First-principles data

Task: estimate the r²SCAN result for the (100) surface of Hg2SnSiAs4 in I-4 (9.0 Å film).
Answer: mean nearest-neighbour distance 2.522 Å, slab thickness between the outermost nuclei 8.637 Å and shortest interatomic distance 2.380 Å

Task: estimate the HSE result for a neutral tantalum-on-tin antisite in Ta<sub>2</sub>V<sub>3</sub>Sn in P6<sub>3</sub>/mmc (vs. pure elements, 36 atoms/cell) (remark: doubtful: it includes the strain energy of another functional's geometry).
Answer: energy of formation -0.50 eV

Task: estimate the GGA-PBEsol result for AgInSe<sub>2</sub> in P3m1 (remark: without LO-TO splitting).
Answer: top zone-centre optical mode 213 1/cm
Experiment gives AgInSe2 (I-42d) a highest zone-centre phonon of 219 cm⁻¹ (single crystal, polarised far-infrared reflectivity at room temperature).

Task: estimate the GGA-PBEsol result for CoNi<sub>2</sub>Cu<sub>5</sub> in R3m.
Answer: magnetization M 0.29 Bohr magnetons per atom

Task: estimate the r²SCAN result for NaRa<sub>2</sub>O<sub>6</sub>At in Fm-3m.
Answer: unit cell dimension a 8.644 Å

Task: estimate the GGA-PBEsol result for a (11-20) slab of Ni<sub>3</sub>Fe in R-3m (4.9 Å slab).
Answer: WF 4.49 eV

Q: What does r²SCAN give for Fe5Pt2Ni in Pbam?
A: The electronic density of states near the Fermi level (within about 0.4 eV) is 0.681 states/eV per atom, the spin polarisation near the Fermi level is -62.91 % and the largest on-site spin moment is 3.114 μB.

Task: estimate the r²SCAN result for In3GaAl8As12 in Cm.
Answer: atomic volume 24.1 Å3/atom

Q: What does HSE give for arsenic at the tellurium position (site 3 of 3) in Ag<sub>2</sub>SnTe<sub>3</sub> in Cc (sublattice concentration 1/18)?
A: The substitution energy E<sub>sub</sub> is 1.35 eV.

Task: estimate the r2SCAN+SOC result for ScRu<sub>2</sub>P<sub>2</sub> in I4/mmm.
Answer: atomic volume 14.7 Å3/atom

Q: What does HSE06+D3(BJ) give for HfSn<sub>4</sub>S<sub>9</sub>Se in Cm?
A: The computed lowest direct band-gap energy E<sub>dir</sub> is 1.754 eV.

Task: estimate the GGA-PBEsol result for a (1 1 0) slab of V<sub>3</sub>AsN in Cmcm (8.8 Å slab).
Answer: electronic density of states near the Fermi level (within about 0.2 eV) 0.883 states/eV per atom

Q: What does HISS+SOC give for an isolated sheet of ordered GaSe<sub>0.75</sub>S<sub>0.25</sub> in Pmc2<sub>1</sub> (2 ML) (remark: doubtful)?
A: The IP is 6.50 eV.

Task: estimate the DFT-LDA result for the (010) surface of Na2CN2 in C2/m (19.8 Å film).
Answer: computed lowest direct band-gap energy E<sub>dir</sub> 2.712 eV

Task: estimate the HSE result for a (1 1 0) slab of Rb<sub>2</sub>HgO<sub>2</sub> in I4/mmm (5.8 Å slab).
Answer: E<sub>surf</sub> 0.14 J m⁻²

Task: estimate the r²SCAN result for EuMgAl<sub>3</sub> in F222.
Answer: magnetization M 1.41 Bohr magnetons per atom

Q: What does r²SCAN give for a (1 1 0) slab of Ca<sub>2</sub>Ru<sub>3</sub>O<sub>8</sub> in C2/m (5.0 Å slab)?
A: The magnetization M is 0.15 Bohr magnetons per atom.

Q: What does r²SCAN give for the (110) surface of Mn5FeCo4 in P4/mmm (7.9 Å film)?
A: The computed electronic band gap is 0.00 eV.

Task: estimate the HISS result for a neutral arsenic-on-aluminum antisite (site 2 of 2) in InAl<sub>2</sub>BAs<sub>4</sub> in R3m (32-site supercell).
Answer: computed energy gap between occupied and unoccupied states 0.000 eV

Q: What does r2SCAN+D3(BJ) give for a (0 1 0) slab of Ba<sub>3</sub>MoO<sub>6</sub> in C2/m (9.1 Å slab) (remark: doubtful: the cells may differ in a second way, such as a distortion that only some of them made, so their differences needn't come from the stated change)?
A: The IP is 4.86 eV.

Q: What does HSE06@PBE give for the (11-20) surface of hexagonal La2O2S in P-3m1 (4.0 Å film)?
A: The computed electronic band gap is 3.91 eV.

Task: estimate the WC result for Sr<sub>3</sub>SSe<sub>2</sub> in Immm (remark: doubtful).
Answer: electron band mass 0.38 m0

Q: What does r2SCAN+rVV10 give for the (100) surface of Ni2InSn2 in Pmmn (8.8 Å film)?
A: The electronic density of states near the Fermi level (within about 0.2 eV) is 0.430 states/eV per atom.

Q: What does AM05 give for indium at the cadmium position (site 2 of 2) in CdZn<sub>2</sub>S<sub>3</sub> in Cm (sublattice concentration 1/6) (remark: doubtful: it includes the strain energy of another functional's geometry)?
A: The substitution energy E<sub>sub</sub> is 1.17 eV.

Q: What does DFT-LDA give for the (11-20) surface of HfTe in P-6m2 (5.5 Å film) (remark: doubtful: it includes the strain energy of another functional's geometry)?
A: The E<sub>surf</sub> is 1.11 J m⁻².

Q: What does HSE give for a (0 1 0) slab of CuAlSeTe in Cc (4.1 Å slab)?
A: The IP is 6.34 eV.

Q: What does GGA-PBEsol give for CsRb2CdF5 in Immm?
A: The Debye temperature derived from elastic moduli is 206.6 K.

Q: What does HSE give for Fe<sub>3</sub>Co<sub>5</sub> in P3m1?
A: The electronic density of states near the Fermi level (within about 0.4 eV) is 0.485 states/eV per atom, the spin polarisation near the Fermi level is -53.51 % and the largest on-site spin moment is 3.137 μB.

Task: estimate the HSE result for a (0 0 1) slab of NbRu<sub>6</sub>Al<sub>5</sub> in Immm (12.7 Å slab).
Answer: electronic density of states near the Fermi level (within about 0.2 eV) 0.458 states/eV per atom

Q: What does GGA-PBEsol give for Nb<sub>3</sub>GaC<sub>2</sub> in P6<sub>3</sub>/mmc?
A: The electronic density of states near the Fermi level (within about 0.4 eV) is 0.305 states/eV per atom.

Task: estimate the GGA-PBEsol result for a neutral niobium-on-bismuth antisite in BiNbO<sub>4</sub> in I4<sub>1</sub>/a (vs. pure elements, 24 atoms/cell).
Answer: energy of formation -0.66 eV

Q: What does r²SCAN give for a (10-10) slab of AlSnO<sub>3</sub> in P-31m (8.6 Å slab)?
A: The IP is 7.35 eV.